r²SCAN run on Hf₂Ir₂Co₂InGa in P4̄m2 finished: average DOS within approximately ±0.2 eV of the Fermi level = 0.586 states/eV per atom
PBEsol run on Mn-V-Co-Pd compound MnV₄Co₂Pd in I4/mmm finished: cell volume per atom = 12.3 Å³ per atom
PET-OMat-S (machine-learned potential) run on Co-Cu-Al compound CoCuAl₂ in P4/mmm finished: ΔH_f = -0.41 eV/atom
r²SCAN run on Sc₂Nb₆AsP₃ in Amm2 finished: average DOS within approximately ±0.4 eV of the Fermi level = 0.476 states/eV per atom
vdW-DF3-opt1 run on N in Cmcm (remark: doubtful) finished: hole conductivity effective mass (directional harmonic mean) = 5.675 mₑ
PBEsol run on Fe₄Co₄N (iron cobalt nitride) in I4/mmm, applied [110]–[001] shear of +1.2% finished: average DOS within approximately ±0.2 eV of the Fermi level = 1.016 states/eV per atom, spin polarisation near the Fermi level = -53.30 %, maximum atom-resolved spin moment = 2.426 Bohr magnetons, E(ε) − E(0) = 0.459 meV atom⁻¹, shear stress component = 1.191 GPa
PET-OMat-S (machine-learned potential) run on Ru-Cu-Al-In compound Ru₂Cu₄Al₅In₃ in C2 finished: cell volume per atom = 16.5 Å³ per atom
mTASK run on ZnTlN₃O₆ in R3 (remark: doubtful) finished: hole conductivity effective mass (directional harmonic mean) = 1.526 mₑ
r²SCAN run on Sn4Ge2Se3Te3 in P2/m, +1% biaxial strain in the (001) plane, other dimensions held finished: average nearest-neighbor distance = 2.998 Å, distance from tin to the closest atom in its first coordination shell = 3.013 Å, longest Sn–X distance (X = first-shell neighbor) = 3.188 Å
r2SCAN+D3(BJ) run on Nb₅S₂ (niobium sulfide) in I4/mmm finished: ΔH_f = -0.71 eV/atom
LDA+SOC run on Sr₂ZrPt₃Sb₄ (strontium zirconium platinum antimonide) in P4̄m2, -2.4% (001) biaxial strain finished: cell volume per atom = 22.8 Å³ per atom
PBEsol run on Ca2BiSbO6 in C2/m finished: VRH shear modulus G = 52.12 GPa, E_VRH = 138.7 GPa, ν (Hill average) = 0.331, speed of sound (longitudinal, polycrystalline) = 5.835 km/s, transverse acoustic velocity v_T in polycrystalline form = 2.936 km/s
r²SCAN run on Cs3InBr6 in Fm-3m, on the lattice of Cs3BiBr6 finished: theoretical smallest valence-to-conduction band gap at the same k-point = 3.165 eV
PET-OMat-S (machine-learned potential) run on Ca-Pd-Ag-Pb compound CaPdAgPb₂ in I4̄m2 finished: cell volume per atom = 26.7 Å³ per atom
PBEsol run on YS2 in P21/c finished: ΔH_f = -1.86 eV/atom
HSE06 run on BaNb₅O₈ (barium niobium oxide) in P4/m, +1.5% (001) biaxial strain finished: cell volume per atom = 13.1 Å³ per atom
BEEF-vdW run on Fe7Ni2 in P-3m1, +2.4% biaxial strain in the (0001) plane finished: average DOS within approximately ±0.2 eV of the Fermi level = 1.055 states/eV per atom, spin polarisation near the Fermi level = -71.48 %, maximum atom-resolved spin moment = 2.676 Bohr magnetons
TASK run on Hg₃BeS₄ (mercury beryllium sulfide) in R3m finished: theoretical band gap E_g = 0.91 eV
r2SCAN+rVV10 run on CrTa₄NbGe₆ (chromium tantalum niobium germanide) in P2/m finished: cell volume per atom = 17.6 Å³ per atom
LDA run on In-Ni-Au-Sn compound In₂NiAu₃Sn₃ in P3m1 (remark: doubtful: it includes the strain energy of another functional's geometry) finished: ΔH_f = -0.11 eV/atom
PBEsol run on W-Mo-Ir-Cu compound WMoIrCu in Pmm2, +2% uniaxial strain parallel to [010] finished: average DOS within approximately ±0.2 eV of the Fermi level = 0.676 states/eV per atom, mean magnitude of the group velocity on the Fermi surface = 4.066 10⁵ m/s, E(ε) − E(0) = 7.543 meV atom⁻¹, axial stress under uniaxial loading (tensile positive) = 8.553 GPa
r2SCAN+D3(BJ) run on Kr in Fm3̄m, external pressure of 1.5 GPa finished: cell volume per atom = 37.2 Å³ per atom
WC run on Pb₂CdBeSe₄ (lead cadmium beryllium selenide) in P3m1 finished: hole conductivity effective mass (directional harmonic mean) = 0.767 mₑ
SCAN0 run on ZrSnS4 in P-4m2, -3% uniaxial strain along [001], other dimensions held finished: theoretical smallest valence-to-conduction band gap at the same k-point = 2.724 eV
HSE06 run on Sr₄CrFeO₆ (strontium chromium iron oxide) in C2/m, +0.8% uniaxial strain parallel to [001] finished: theoretical band gap E_g = 1.82 eV
CAM-B3LYP run on ZrPt₂S₆ (zirconium platinum sulfide) in C2/m, -1.5% [010] uniaxial strain, lateral dimensions fixed finished: theoretical smallest valence-to-conduction band gap at the same k-point = 4.742 eV
MS-B86bl run on K2Cd2STeSe in Cm finished: cell volume per atom = 33.6 Å³ per atom
r2SCAN+D3(BJ)+SOC run on VSn₃SSe₇ in P3m1 finished: net magnetization = 0.09 μ_B/atom
LDA run on Ru-Rh-Ni-Ga compound Ru₂RhNi₂Ga₅ in R3̄m, -0.5% uniaxial strain parallel to [0001] finished: cell volume per atom = 12.5 Å³ per atom
HSE06+D3 run on SiF₄ in C2/c, +1% (001) biaxial strain finished: cell volume per atom = 15.3 Å³ per atom; vs observed: unstrained SiF4 (I-43m): volume = 15.83 Å³/atom (diffraction)
HSE06 run on Ga₂AlN₂Sb in Imm2 finished: average DOS within approximately ±0.2 eV of the Fermi level = 0.122 states/eV per atom
HSE06 run on CsRbVF2Br4 in I-4m2 (remark: doubtful) finished: m_e* = 9.29 mₑ